Calculated properties

Cu4InBi (P-6m2) (at 8 GPa) was studied in r²SCAN, where its volume equals 15.4 Å³/atom.

Within MACE-MPA-0 (machine-learned potential), Sn4PbGe5 (R3m) is found to have a volume of 29.9 Å³/atom.

Fe4Co3Ni (I4/mmm) (-2.4% biaxial strain in the (100) plane) was studied in PET-OMat-S (machine-learned potential), where its volume equals 11.1 Å³/atom.

Within GGA-PBEsol, SnMnSr<sub>2</sub>O<sub>6</sub> (P4/mmm) (remark: not the ground state) is found to have a volume of 12.2 Å³/atom.

Within PET-MAD-S 1.6 (machine-learned potential), InGaAl2N4 (Pm) is found to have a volume of 11.9 Å³/atom.

AlBNAs (P-6m2) (1.5 GPa) was studied in PBE+D3(BJ), where its volume equals 14.3 Å³/atom.

Mg<sub>2</sub>PdPt (C2/m) was studied in GGA-PBE, where its volume equals 16.6 Å³/atom.

BiGaNi<sub>2</sub> (Pmn2<sub>1</sub>) (-1.5% [001] uniaxial strain) was studied in SevenNet-l3i5 (machine-learned potential), where its volume equals 16.1 Å³/atom.

Within GGA-PBEsol, TiZr<sub>2</sub>HfS<sub>8</sub> (I-42m) is found to have a volume of 19.8 Å³/atom.

SrCd2Sb2 (P-3m1) (+2.25% biaxial strain in the (10-10) plane) was studied in GGA-PBE, where its volume equals 32.4 Å³/atom. When unstrained SrCd2Sb2 (P-3m1) is measured, the volume is 30.04 Å³/atom (diffraction).

Within GGA-PBEsol, MoO3 (Pnna) is found to have a volume of 13.7 Å³/atom. In the lab, MoO3 (Pnma) shows a volume of 12.68 Å³/atom (293 K, diffraction).

Al<sub>2</sub>IrTa (I-4m2) (-1.2% [110] uniaxial strain) was studied in GGA-PBEsol, where its volume equals 15.0 Å³/atom.

Within GGA-PBE, fcc Ir (Fm-3m) (10 GPa) is found to have a volume of 14.1 Å³/atom. Experiment gives Ir (Fm-3m) at ambient pressure a volume of 14.15 Å³/atom (diffraction).

Sn<sub>2</sub>VMoSe<sub>8</sub> (Pm) (ε<sub>biax</sub> = +0.8% in the (001) plane) was studied in rev-vdW-DF2, where its volume equals 23.4 Å³/atom.

Within PET-OMat-S (machine-learned potential), ZrHf<sub>5</sub>N<sub>6</sub> (P2/m) (ε<sub>biax</sub> = +2% in the (001) plane) is found to have a volume of 12.0 Å³/atom.

ordered Mg<sub>0.5</sub>Zn<sub>0.5</sub>O (P3m1) (+0.75% [0001] uniaxial strain) was studied in GGA-PBEsol, where its volume equals 11.9 Å³/atom.